Calculations on ordered Si0.5Ge0.5 (space group Cm, #8) with Tersoff (force field) yield a volume of 21.3 Å³/atom. Calculations on zincblende gallium nitride (space group F-43m, #216) with DFT-PBE yield a volume of 11.8 Å³/atom. As measured, GaN (P63mc) has a volume of 11.52 Å³/atom (diffraction). Calculations on Zr10AlPb6Sn (space group P-31m, #162) (+2.25% axial strain in the [11-20] direction) with MACE-MPA-0 (machine-learned potential) yield a volume of 23.2 Å³/atom. Calculations on SrSc2HfO6 (space group Imm2, #44) (at 16 GPa) with DFT-PBEsol yield a volume of 11.4 Å³/atom. With MACE-MPA-0 (machine-learned potential), we obtain for ordered TiTa0.5Nb0.5Co4 (space group R3m, #160) a volume of 12.6 Å³/atom. Calculations on tetradymite-type Sb2SeTe2 (+1.5% (0001) biaxial strain) with PET-OMat-S+D3(BJ) (machine-learned potential) yield a volume of 29.6 Å³/atom. When unstrained Sb2SeTe2 (R-3m) is measured, the volume is 30.32 Å³/atom (302 K, diffraction). Calculations on YSiGeNbS8 (space group I-4m2, #119) (-3% (001) biaxial strain) with DFT-PBE yield a volume of 21.3 Å³/atom. With DFT-PBEsol, we obtain for ordered ZnSn0.5Ge0.5O3 (space group C2/m, #12) (-2% axial strain in the [001] direction) a volume of 11.3 Å³/atom. With DFT-PBE, we obtain for Ge2Si (space group I4/mmm, #139) a volume of 18.9 Å³/atom. Calculations on ordered Mg1.5Cd0.5NI (space group Cmm2, #35) with PBE+D3 yield a volume of 22.7 Å³/atom. Calculations on ordered In0.5Ga0.5As (space group P3m1, #156) (+1.5% (11-20) biaxial strain) with DFT (LDA) yield a volume of 25.2 Å³/atom. With MACE-MPA-0 (machine-learned potential), we obtain for BaSnS2 (space group P21/c, #14) (+1% axial strain in the [010] direction) a volume of 30.8 Å³/atom. When unstrained BaSnS2 (P21/c) is measured, the volume is 28.57 Å³/atom (diffraction). With DFT-r2SCAN, we obtain for Y2Zr2O5Se2 (space group I4/mmm) (at 4 GPa) a volume of 16.9 Å³/atom. With CHGNet 0.3.0 (machine-learned potential), we obtain for NiAlF5 (space group C2/m, #12) (-0.8% (001) biaxial strain) a volume of 11.5 Å³/atom. With DFT-PBEsol, we obtain for ordered Ga0.5Al0.5Sb (space group Pm, #6) (-0.8% axial strain in the [010] direction) a volume of 28.8 Å³/atom. Calculations on Na4FeF7 (space group F-43m, #216) with PBE+U yield a volume of 17.4 Å³/atom. With DFT-PBE, we obtain for YAgO2 (space group P63/mmc, #194) a volume of 16.8 Å³/atom. Calculations on ordered Ba0.5Sr0.5FCl (space group Imma, #74) (-0.5% axial strain in the [010] direction) with PBE+D3(BJ) yield a volume of 21.8 Å³/atom. Calculations on Ag2ZnSiSe4 (space group I-4) (-1% uniaxial strain along [100]) with MACE-MPA-0 (machine-learned potential) yield a volume of 24.9 Å³/atom. Calculations on Cd3SeTe2 (space group I-4m2) (-0.8% biaxial strain in the (001) plane) with bond-order (force field) yield a volume of 31.5 Å³/atom. Calculations on ZrPtP2Cl2 (space group Pm) (+0.5% uniaxial strain along [100]) with PBE+D3(BJ) yield a volume of 20.8 Å³/atom. Calculations on InGaAlAs3 (space group P3m1) with DFT-PBE yield a volume of 25.6 Å³/atom. Calculations on Rb2Te (rubidium telluride) (space group P63/mmc, #194) with PET-MAD-S 1.6 (machine-learned potential) yield a volume of 42.1 Å³/atom. With PET-OMat-S (machine-learned potential), we obtain for TiNbRu4IrAl3 (space group Amm2, #38) a volume of 14.4 Å³/atom.